| crystal | space group | case | functional | remark | result | measured |
|---|---|---|---|---|---|---|
| GeNi₂ | P6₃/mmc | Cd at the Ge position, 8.33% Cd | revPBE | - | DOS within ~0.4 eV of EF 0.616 states/eV per atom | - |
| (1 1 0)-oriented B2 BeNi surface | - | 5.5 Å film | DFT-PBEsol | - | γ_surf 2.6 J/m² | - |
| HfZrSe4 | - | neutral Hf vacancy in a sheet, 36-atom cell | DFT-PBEsol | - | geometric thickness (center to center of the outermost atoms) 3.268 Å; avg. 1NN radial relaxation around the defect (+ outward, − inward) -0.019 Å; maximum displacement of a host atom from its unrelaxed position 0.237 Å | - |
| β-NOTa | - | - | DFT-PBE | - | unit-cell edge length a 5.008 Å; length of lattice vector b 5.066 Å; cell parameter along the c axis 5.226 Å; D_calc 10.72 g cm⁻³; mean nearest-neighbour distance 2.036 Å; interaxial angle β in the conventional cell 99.70 degrees | a = 4.968, b = 5.037, c = 5.185 Å (powder, on the paper's own axes) |
| Cl₆Rb₂W | Fm-3m | neutral W vacancy, 36-atom cell, from the pure elements | DFT (LDA) | doubtful: it includes the strain energy of another functional's geometry | defect formation energy 2.4 eV | - |
| Mg3CuCl8 | P2/m | sheet, 1 layer | PBE+D3(BJ) | - | cleaving energy 0.2 J/m² | - |
| (0 0 1)-oriented MoPt2-type Ni₂V surface | - | 11.3 Å film | DFT-PBEsol | - | mean nearest-neighbour distance 2.473 Å; vertical distance between the film's topmost and bottommost nuclei 9.903 Å; shortest interatomic distance 2.471 Å | - |
| (1 0 1)-oriented SiTa₂ surface | I4/mcm | 3.9 Å film | DFT-PBE | - | DOS within ~0.2 eV of EF 0.833 states/eV per atom | - |